Calculated properties

## TiAu₂ (space group P4/nmm, no. 129)
DFT (r2SCAN) results
volumetric mass density: 14.28 g/cm3
average distance from each atom to its closest neighbor: 2.772 angstrom
unit-cell parameter a: 3.381 angstrom
c: 8.991 angstrom
average distance from the Au site to its 12 nearest neighbors: 2.954 angstrom

## WAgPtNi (space group I4̄m2, no. 119)
DFT (r2SCAN) results
volumetric mass density: 15.72 g/cm3
average distance from each atom to its closest neighbor: 2.686 angstrom
unit-cell parameter a: 3.799 angstrom
c: 7.983 angstrom
average distance from the Ag site to its 12 nearest neighbors: 2.732 angstrom

## NaCaLaH₆ (space group P3, no. 143)
DFT (r2SCAN) results
volumetric mass density: 3.031 g/cm3
average distance from each atom to its closest neighbor: 2.331 angstrom
unit-cell parameter a: 5.929 angstrom
c: 3.744 angstrom
average distance from the H site to its 12 nearest neighbors: 2.651 angstrom

## CsIn₃Br₄ (space group Cmmm, no. 65)
DFT (r2SCAN) results
volumetric mass density: 4.189 g/cm3
average distance from each atom to its closest neighbor: 3.350 angstrom
unit-cell parameter a: 9.618 angstrom
lattice parameter b: 13.62 angstrom
c: 4.825 angstrom
average distance from the Cs site to its 6 nearest neighbors: 3.518 angstrom

## Rb2PtC2 (space group P-3m1)
hybrid DFT (HSE06) results
volumetric mass density: 4.850 g/cm3
average distance from each atom to its closest neighbor: 2.174 angstrom
unit-cell parameter a: 5.435 angstrom
c: 5.220 angstrom
average distance from the Rb site to its 9 nearest neighbors: 3.418 angstrom
measured: a = 5.369, c = 5.224 Å (diffraction)

## LiTaSe₃ (space group R3c, no. 161)
DFT (r2SCAN) results
volumetric mass density: 6.376 g/cm3
average distance from each atom to its closest neighbor: 2.481 angstrom
unit-cell parameter a: 6.596 angstrom
c: 17.62 angstrom
average distance from the Se site to its 4 nearest neighbors: 2.650 angstrom

## FeCoSi4 (space group I422)
DFT (PBEsol) results
volumetric mass density: 5.289 g/cm3
average distance from each atom to its closest neighbor: 2.375 angstrom
unit-cell parameter a: 5.432 angstrom
c: 4.833 angstrom
mean interatomic distance between silicon and its 15 nearest neighbouring atoms: 2.731 angstrom

## InNi₂Sn (space group P4/mmm, no. 123)
DFT (r2SCAN) results
volumetric mass density: 9.528 g/cm3
average distance from each atom to its closest neighbor: 2.708 angstrom
unit-cell parameter a: 4.404 angstrom
c: 3.154 angstrom
average distance from the In site to its 12 nearest neighbors: 2.843 angstrom

## VSiGe (space group P3₂12, no. 153)
DFT (r2SCAN) results
volumetric mass density: 6.248 g/cm3
average distance from each atom to its closest neighbor: 2.527 angstrom
unit-cell parameter a: 4.655 angstrom
c: 6.444 angstrom
mean interatomic distance between germanium and its 10 nearest neighbouring atoms: 2.626 angstrom
mean interatomic distance between silicon and its 10 nearest neighbouring atoms: 2.624 angstrom

## InAl₇N₅AsP₂ (space group Pm, no. 6)
DFT (r2SCAN) results
volumetric mass density: 3.653 g/cm3
average distance from each atom to its closest neighbor: 2.016 angstrom
unit-cell parameter a: 6.003 angstrom
lattice parameter b: 3.453 angstrom
c: 11.20 angstrom
conventional-cell β: 90.30 degrees

## L12 VPt₃, uniaxial strain ∥ [001]: +3%
DFT (r2SCAN) results
volumetric mass density: 17.65 g/cm3
average distance from each atom to its closest neighbor: 2.730 angstrom
shortest bond length from V to its first coordination sphere: 2.730 angstrom
maximum first-shell V–neighbour separation r_max: 2.785 angstrom
average Poisson strain: -0.953 %

## Ba2Ca2Au4AsP3 (space group Cm)
DFT (r2SCAN) results
volumetric mass density: 7.700 g/cm3
average distance from each atom to its closest neighbor: 2.758 angstrom
unit-cell parameter a: 18.61 angstrom
lattice parameter b: 4.379 angstrom
c: 7.594 angstrom
conventional-cell β: 114.1 degrees